Calculated properties

Compound	Symmetry	Case	experiment	Theory	Result
lead vanadium oxide PbVO₄	I4₁/a, no. 88	-	-	r²SCAN+U	E_f -1.85 eV/atom
Nb2Mo2MnBeAlSi	P4/mbm	-	-	DFT-r2SCAN	E_f -0.29 eV/atom
WTiSc₂N₅H	P1, no. 1	-	-	DFT-r2SCAN	bulk modulus K 206 GPa
intermetallic K₂NaCu₃₂Ag₆	P3̄m1, no. 164	-	-	DFT-r2SCAN	E_f 0.06 eV/atom
CaSnO₃ (calcium metastannate)	Pnma, no. 62	-	band gap 4.4 eV (powder, diffuse reflectance), density 5.572 g/cm³ (perovskite type, X-ray cell volume)	DFT-HSE06	computed minimum direct band gap 4.33 eV; bandgap calculated with spin–orbit coupling (SOC) 4.23 eV; density 5.57 g/cc; energy above the lowest-energy combination of other phases -9 meV/atom
cadmium beryllium telluride Cd₃BeTe₄	P6₃mc, no. 186	H interstitial	-	r²SCAN+rVV10, against HSE06's band edges	donor depth below Ec 1.23 eV; acceptor ionization energy 0.83 eV; min(ET − EV, EC − ET) for the deepest defect level 0.83 eV; E_f(H_i⁺, EF = E_VBM) 1.16 eV
alphaII-oxovanadium(V) phosphate	-	-	-	DFT-HSE06	computed Eg 3.63 eV
Al₇GaLa₇SrO₂₄(112̄0)	R3, no. 146	-	-	DFT-r2SCAN	surface energy per unit area 1.53 J m-2
rubidium silver indium oxide RbAgIn₂O₄	P6₃/mmc, no. 194	-	-	DFT-r2SCAN	E_f -1.49 eV/atom
GeSeS	I41/acd	-	-	DFT-HSE06	computed Eg 2.85 eV
wurtzite-derived cadmium germanium nitride	-	-	-	G0W0 from r²SCAN (with r²SCAN's spin-orbit coupling added)	computed direct QP gap (G₀W₀+SOC) 2.32 eV; computed difference between the direct and fundamental band gaps (G0W0+SOC) 0.04 eV
potassium ruthenium iridium arsenide KRuIr₃As₄	Pma2, no. 28	-	-	DFT-r2SCAN	net spin moment 0.00 μB per atom
Mo₂Ti₂GeC₃	P6₃/mmc, no. 194	-	-	DFT-r2SCAN	average volume per atom 11.6 A^3/atom
BaPd2Sn	Pmmn	-	-	DFT-r2SCAN	E_f -0.76 eV/atom
sodium molybdenum selenide Na₂Mo₃Se₄	P1̄, no. 2	neutral Se-site vacancy	-	DFT-r2SCAN	ΔM_tot per vacancy 0.00 μB
beryllium rhodium oxide BeRh₂O₄	Fd3̄m, no. 227	-	-	DFT-r2SCAN	shear modulus 104 GPa; modulus of elasticity 270 GPa
sodium lithium arsenide NaLi₂As	Fm3̄m, no. 225	-	-	DD-r²SCANH with spin-orbit coupling	Eg^dir − Eg (DD-r2SCANH) 0.76 eV
SnAl₈In₈Cu₁₆S₃₁	P1, no. 1	-	-	r²SCANh	average volume per atom 20.0 A^3/atom
strontium calcium tin silicide SrCa₃SnSi	R3̄m, no. 166	-	-	DFT-HSE06	net spin moment 0.00 μB per atom
zirconium gallium germanide ZrGaGe₂	Cmcm, no. 63	-	-	DFT-r2SCAN	computed Eg 0.00 eV
GaSn2TaO6	R3	-	-	a fit to the RPA's screening (on r²SCAN's bands)	range-separation parameter μ 1.25 Å⁻¹
Ba3SnGe3Se	C2/m	-	-	DFT-r2SCAN	net spin moment 0.00 μB per atom
Y6Ni3Rh3Bi4Sb2	Pmm2	-	-	DFT-r2SCAN	net spin moment 0.00 μB per atom
MoCu₃AsSe₃	Pma2, no. 28	-	-	DFT-r2SCAN	bulk modulus K 43 GPa
nickel palladium platinum boride Ni₃PdPt₆B	Cmcm, no. 63	-	-	DFT-r2SCAN	E_f -0.12 eV/atom
α-LaS2	P21/c	-	-	DFT-HSE06	computed minimum direct band gap 1.78 eV; bandgap calculated with spin–orbit coupling (SOC) 1.26 eV
In₅P₈S₅	C2, no. 5	-	-	DFT-HSE06	computed minimum direct band gap 1.16 eV; bandgap calculated with spin–orbit coupling (SOC) 1.14 eV
Sc₃O₂Se₂	R3̄m, no. 166	-	-	DFT-r2SCAN	net spin moment 0.00 μB per atom
rubidium manganese arsenide RbMnAs	P4/nmm, no. 129	-	-	DFT-HSE06	computed Eg 1.67 eV
InMgSbTe	Pmn2₁, no. 31	-	-	DFT-HSE06	computed Eg 1.46 eV
Al₂Tl₄SiTe₂S₅(010)	P1̄, no. 2	-	-	band alignment in G0W0 (on r²SCAN's bands)	IP (G0W0) 5.09 eV; E_vac − E_CBM (G0W0, most stable face) 3.04 eV
MnRh5Al2	P4/mmm	-	-	DFT-r2SCAN	bulk modulus K 207 GPa